Calculated properties

Formula, Symmetry, Case, Method, Remark, Result, experimental value
Co3Al2, R-3m, -, MACE-MPA-0 (machine-learned potential), -, formation energy from the elements -0.24 eV atom⁻¹, -
half-Heusler CoTiAs, F-43m, at a pressure of 16 GPa, DFT-r2SCAN, without LO-TO splitting, highest-frequency Γ mode without LO–TO splitting 333 cm^-1, -
AlMn3Cr2, P4/mmm, -, DFT-PBEsol, -, DOS near E_F (about ±0.2 eV) 0.701 states/eV per atom; Voigt–Reuss–Hill shear modulus 137.8 GPa; isotropic Young's modulus in the Voigt–Reuss–Hill (VRH) scheme 349.7 GPa; elastic stiffness constant C11 465.4 GPa; elastic stiffness constant C12 161.0 GPa; elastic stiffness constant C13 149.5 GPa, -
FeHfF6, R-3m, -, r2SCAN+rVV10, -, magnetic moment per atom 0.50 μB/atom, -
AuCu3, Pmmm, -, DFT-PBEsol, -, atomic volume 12.8 A^3/atom, AuCu3 (Pm-3m): volume 13.08 Å³/atom (diffraction)
SnGeBi2Te5, R3m, -, DFT-HSE06, -, computed band gap 0.40 eV, -
RhPSe, P213, -, PET-OMAD-S (machine-learned potential), -, longitudinal sound velocity v_l (polycrystalline) 6.064 km/s; transverse elastic wave velocity in the polycrystal 3.489 km/s; Debye characteristic temperature from elastic data 457.4 K, -
FeLaSi3, I4mm, -, HSE12s, -, lowest zone-center optical phonon frequency (negative if imaginary) 148.8 cm^-1, -
Li8SF6, R-3, -, B3LYP+SOC, -, atomic volume 10.8 A^3/atom, -
ZrSc3Au4, I4mm, -, MACE-MPA-0 (machine-learned potential), -, atomic volume 20.2 A^3/atom, -
ReB3, R-3m, -, LAK, -, formation energy from the elements -0.11 eV atom⁻¹, -
MgAlGaO4, Imma, -, BEEF-vdW, -, mixing energy relative to MgAl2O4 and MgGa2O4 in the Fd-3m structure 8.103 meV/atom, -
SnIn2CaO6, R3, +1.5% biaxial (10-10) strain at constant perpendicular cell length, DFT-r2SCAN, without LO-TO splitting, highest-frequency Γ mode without LO–TO splitting 591 cm^-1, -
Na3ScCl6, R-3, -, BEEF-vdW, -, formation energy from the elements -2.09 eV atom⁻¹, -
Rb2HfBr4I2, C2/m, "+2.4% uniaxial strain along [010], other dimensions held", DFT-r2SCAN, -, strain energy 1.228 meV/atom; stress along the uniaxial loading direction (positive for tension) 0.403 GPa, -
Pt4HfS10, C2/m, -, GW (G0W0 from r2SCAN), -, "computed direct gap E_g,dir 1.863 eV", -
PdMo4Si5, P4/mmm, -, DFT (LDA), doubtful: it includes the strain energy of another functional's geometry, formation energy from the elements -0.24 eV atom⁻¹, -
SnK2Br4, C2/m, -, optPBE-vdW, doubtful: it relaxed to a cell whose proportions differ from the given one's by over 8%, transverse elastic wave velocity in the polycrystal 1.428 km/s; Debye characteristic temperature from elastic data 144.9 K, -
α-cristobalite GeO2, P41212, +2.25% uniaxial strain along [100], DFT-PBEsol, -, strain energy 0.930 meV/atom; stress along the uniaxial loading direction (positive for tension) 0.892 GPa, -
Ca2Sr6N4Se, R3m, -, PET-OMat-S (machine-learned potential), -, formation energy from the elements -0.78 eV atom⁻¹, -
Sr3BaH4N4, Imm2, -, rev-vdW-DF2, -, formation energy from the elements -0.76 eV atom⁻¹, -
Bi2Zn2MgCaN6, P1, -, PET-OMAD-S (machine-learned potential), -, atomic volume 14.8 A^3/atom, -
NiRh2Ta, P4/mmm, -, DFT-PBEsol, -, atomic volume 13.5 A^3/atom, -
Ni2ScCaAs2, P-3m1, -, DFT-r2SCAN, -, density 5.550 g/cc; average nearest-neighbor distance 2.518 Å; lattice parameter a 3.969 Å; c 7.723 Å; average Sc-site bond length (12 nearest neighbors) 2.879 Å, -
Fe4RuHf, F-43m, -, PBEsol+DMFT, -, largest long-lived d-shell local moment in the paramagnetic state 1.430 μB; largest instantaneous d-shell magnetic moment 2.216 μB; mass enhancement factor 3.141, -
Zn3MgSe3Te, Amm2, -, PET-MAD-S 1.6 (machine-learned potential), -, atomic volume 25.0 A^3/atom, -
Be2STe, I-42d, (001) plane strained biaxially by +3.6%, DFT-r2SCAN, -, relative change in the (001) interplanar spacing -2.896 %, -
Zn2Cd4Se2Te3S, P1, -, DFT (LDA), doubtful: it includes the strain energy of another functional's geometry, formation energy from the elements -0.46 eV atom⁻¹, -
BiScO3, Cc, (001) plane strained biaxially by +3%, DFT (LDA), -, computed band gap 2.50 eV, -
AlB2-type HfB2, P6/mmm, +1.5% biaxial strain in the (10-10) plane, DFT-r2SCAN, -, lowest zone-center optical phonon frequency (negative if imaginary) 420.1 cm^-1, -
GaTiSc2C, P4/mmm, -, BEEF-vdW, -, DOS near E_F (about ±0.2 eV) 0.498 states/eV per atom, -
Mo3Nb2W, P4/mmm, -, r2SCAN+SOC, -, computed band gap 0.00 eV, -